Simulation summary

Within HSE06, a 2D sheet of ordered GeS1.5Se0.5 is found to have a calculated direct band gap of 1.071 eV and a hole eff. mass (directional harmonic avg.) of 0.263 m0.

Within HSE06, Sr4GeS5 [I4/m, tetragonal] is found to have a calculated direct band gap of 2.537 eV.

Ag2MgSiO4 [I-4] (at 4 GPa) was studied in HSE06, where its calculated direct band gap equals 2.829 eV.

Within PBEsol, ScIn3C3 [P63/mmc] is found to have a calculated direct band gap of 0.435 eV.

Within WC, Cs2KIrO6 [Fm-3m] is found to have a calculated direct band gap of 0.559 eV.

Within PBEsol, FeSeO [P21/c] is found to have a calculated direct band gap of 0.575 eV.

C11H17NO3 [P1, triclinic] (+0.75% uniaxial strain along [001]) was studied in rVV10, where its calculated direct band gap equals 4.252 eV.

Within HSE06, Cs2PbZn2S4 [C2/m, monoclinic] is found to have a calculated direct band gap of 2.644 eV.

tetragonal CaTiO3 was studied in SCAN, where its calculated direct band gap equals 2.772 eV. Experiment gives CaTiO3 (orthorhombic perovskite, Pnma) a smallest direct gap of 3.5 eV (Gamma-Gamma, approximate).

C2H2N2O [Pnma, orthorhombic] (at 1 GPa) was studied in HSE06+D3, where its calculated direct band gap equals 5.383 eV.

CuAgB2Se4 [I-4] (+1% biaxial strain in the (001) plane) was studied in r2SCAN, where its calculated direct band gap equals 1.959 eV.

Pb2CdS2Se [Imm2, orthorhombic] was studied in evGW0@r2SCAN, where its calculated direct band gap equals 1.654 eV.

chalcopyrite CdGeAs2 [I-42d] (-3.6% biaxial strain in the (100) plane, other dimensions held) was studied in B3LYP, where its calculated direct band gap equals 1.046 eV. In experiments on unstrained CdGeAs2 (I-42d), the band gap is 0.57 eV.

PbSe [Cmcm, orthorhombic] (on the lattice of PbS) was studied in rev-vdW-DF2, where its calculated direct band gap equals 0.589 eV. Experimentally, unstrained PbSe (rocksalt, Fm-3m) has a smallest direct gap of 0.29 eV (300 K).

BaGe7P10 [P1, triclinic] (on the lattice of BaSi7P10) was studied in r2SCAN, where its calculated direct band gap equals 0.918 eV.

Pb2CdSn2S5 [R-3m, rhombohedral] was studied in HSE06, where its calculated direct band gap equals 0.654 eV.